First-principles data

Within r2SCAN+SOC, Ti5Mo (space group P-3m1) (same cell size and shape as V5Mo) is found to have a density of states within about 0.2 eV of the Fermi energy of 1.466 states/eV per atom.
Sc5Sb4S (space group Immm) was studied in r2SCAN, where its density of states within about 0.2 eV of the Fermi energy equals 0.263 states/eV per atom.
RhAgCu5Al (space group Pmm2) (+2.25% shear, axes [010] and [001]) was studied in N12, where its density of states within about 0.2 eV of the Fermi energy equals 0.388 states/eV per atom.
Sr2InBi5 (space group I4/mmm) (initial structure: Fmmm) was studied in r2SCAN+SOC, where its density of states within about 0.2 eV of the Fermi energy equals 0.588 states/eV per atom and its total energy with respect to the I4/mmm structure equals 0.00 meV atom⁻¹.
As measured, YbMn2Ge2 (I4/mmm) has an ordered moment of 3.03 μB (for Mn, at 10 K, by neutron diffraction, on a powder). YbMn2Ge2 (space group I4/mmm) (under biaxial strain of +1.6% in the (001) plane, other dimensions fixed) was studied in PBEsol (remark: not the ground state; 4f moments left out), where its density of states within about 0.2 eV of the Fermi energy equals 0.596 states/eV per atom, its spin polarisation of the electronic states near the Fermi level equals -29.93 %, its maximum site-projected spin moment equals 2.155 Bohr magnetons, its E(ε) − E(0) equals 5.144 meV atom⁻¹ and its average in-plane normal stress (+ tensile, − compressive) equals 3.333 GPa.
Within AM05, Mn2SiGe (space group P21) (+1.6% biaxial strain in the (001) plane) is found to have a density of states within about 0.2 eV of the Fermi energy of 0.808 states/eV per atom, a spin polarisation of the electronic states near the Fermi level of -27.01 % and a maximum site-projected spin moment of 1.168 Bohr magnetons.
Within HSE12s, TiPdGe (space group P-62m) (+2.4% strain applied along the [0001] axis) is found to have a density of states within about 0.2 eV of the Fermi energy of 0.295 states/eV per atom, an E(ε) − E(0) of 3.535 meV atom⁻¹ and an axial stress under uniaxial loading (tensile positive) of 3.009 GPa.
Within LDA, MnFe2Si (space group Fm-3m) (+2% biaxial strain in the (001) plane, other dimensions held) is found to have a density of states within about 0.2 eV of the Fermi energy of 0.995 states/eV per atom, an average Fermi velocity of 1.330 10⁵ m/s, a spin polarisation of the electronic states near the Fermi level of 96.24 %, a maximum site-projected spin moment of 2.388 Bohr magnetons, an E_MCA (positive: easy axis, negative: easy plane) of -0.003 meV atom⁻¹ and a magnetocrystalline anisotropy energy density (positive for an easy axis) of -0.044 MJ/m³.